DFT results

- CdZnSe2 [P-4m2]: MACE-MPA-0 (machine-learned potential) volume 27 A^3/atom
- CdCl2, sheet, two layers, parallel, Cl over Cd: LDA ionization potential 8.1 eV
- trigonal ScBN2 [P3m1, trigonal]: SCAN computed band gap 2.3 eV
- GeSb2Se4, free-standing 2D crystal: PBE (remark: doubtful: the gap is so narrow that the bands may be crossed or inverted) computed lowest direct bandgap 0.384 eV
- In4AsPSb2 [P222], 3 + 3 superlattice: PBEsol average distance from P to its 4 nearest neighbors 2.598 Å
- Sn2CSi [P-4m2]: LDA E_f 0.7 eV/atom
- TiSe2 (titanium diselenide), free-standing 2D crystal, parallel-stacked bilayer, Se on top of Se: PBE+D3(BJ) conduction band minimum below the vacuum level 5.7 eV
- monoclinic PtPdTe4 [P2/m, monoclinic]: rSCAN (remark: doubtful: it includes the strain energy of another functional's geometry) E_f -0.4 eV/atom
- tetragonal PdRh [P4/mmm, tetragonal], SL with (m, n) = (1, 1): PBE volume 15 A^3/atom
- rhombohedral MoTeSe [R3m, rhombohedral]: PBE+D3(BJ) E_f -0.5 eV/atom
- monoclinic Fe2NiPtB4 [Pm, monoclinic], SL with (m, n) = (2, 2): PET-OMat-S (machine-learned potential) volume 9 A^3/atom
- monoclinic ordered TaSe1.75S0.25 [Cm, monoclinic]: LDA (remark: doubtful: it includes the strain energy of another functional's geometry) E_f -0.9 eV/atom
- monoclinic Sc2Ta2AuAg [Cm, monoclinic]: r2SCAN computed band gap 0.0 eV
- PtTe2, sheet: r2SCAN conduction band minimum below the vacuum level 4.1 eV
- monoclinic TaSnS4 [P2/m, monoclinic]: PBE (remark: doubtful: it includes the strain energy of another functional's geometry) E_f -0.7 eV/atom
- GeBiSbSe4, sheet: LDA (remark: doubtful: it includes the strain energy of another functional's geometry) E_f -0.2 eV/atom
- ferroselite (iron diselenide): PBE volume 17 A^3/atom [experiment: volume 16.48 Å³/atom (50 K, diffraction)]
- HfTe2 (hafnium ditelluride), free-standing 2D crystal, two stacked monolayers, same orientation, tellurium above deeper-lying tellurium: PBE+D3(BJ) density of states N(E) averaged over approximately EF ± 0.2 eV 0.273 states/eV per atom, bilayer binding energy 0.498 J/m²
- Rb2KAuO [P4/mmm]: SevenNet-l3i5 (machine-learned potential) E_f -0.7 eV/atom
- Ti4CN3 [Cmmm]: revTPSS (remark: doubtful: it includes the strain energy of another functional's geometry) E_f -1.6 eV/atom
- orthorhombic ordered Cs0.5Rb0.5CaYTe3 [Amm2, orthorhombic], SL with (m, n) = (1, 1): PBE reciprocal of the direction-averaged inverse hole effective mass 0.946 m₀
- orthorhombic Au2CuIn [Pmmm, orthorhombic]: WC (remark: doubtful: it includes the strain energy of another functional's geometry) E_f -0.1 eV/atom
- orthorhombic SnPbCSi [Pmm2, orthorhombic], SL with (m, n) = (1, 1): LDA density of states N(E) averaged over approximately EF ± 0.4 eV 0.234 states/eV per atom
- ZrS2, sheet, two layers, turned 180°, S over S: PBE+D3(BJ) lattice constant a 3.637 Å, average distance from each atom to its closest neighbor 2.556 Å, thickness between the outermost atoms 9.190 Å, centre-to-centre interlayer spacing 6.270 Å
- monoclinic CoCuAl2 [P21, monoclinic]: PET-OMat-S (machine-learned potential) K0 137 GPa
- orthorhombic ordered Ga0.75Al0.25Sb0.5As0.5 [Pmm2, orthorhombic], SL with (m, n) = (2, 2): PBEsol E_f -0.2 eV/atom
- tetragonal Cu2AgIn [P4/mmm, tetragonal]: WC E_f 0.1 eV/atom
- monoclinic ordered Ga0.5Al0.5As [Cm, monoclinic]: WC (remark: doubtful: it includes the strain energy of another functional's geometry) E_f -0.4 eV/atom
- GaSe, sheet, two layers, turned 180°, Se over Ga: PBE+D3(BJ) bilayer binding energy 0.290 J/m²
- YIrMg [Imma]: PBE volume 20 A^3/atom
- β-gallium nitride: PBEsol volume 11 A^3/atom [experiment: GaN (P63mc): volume 11.52 Å³/atom (diffraction)]
- MAX-phase Ti2GaC: PBEsol volume 13 A^3/atom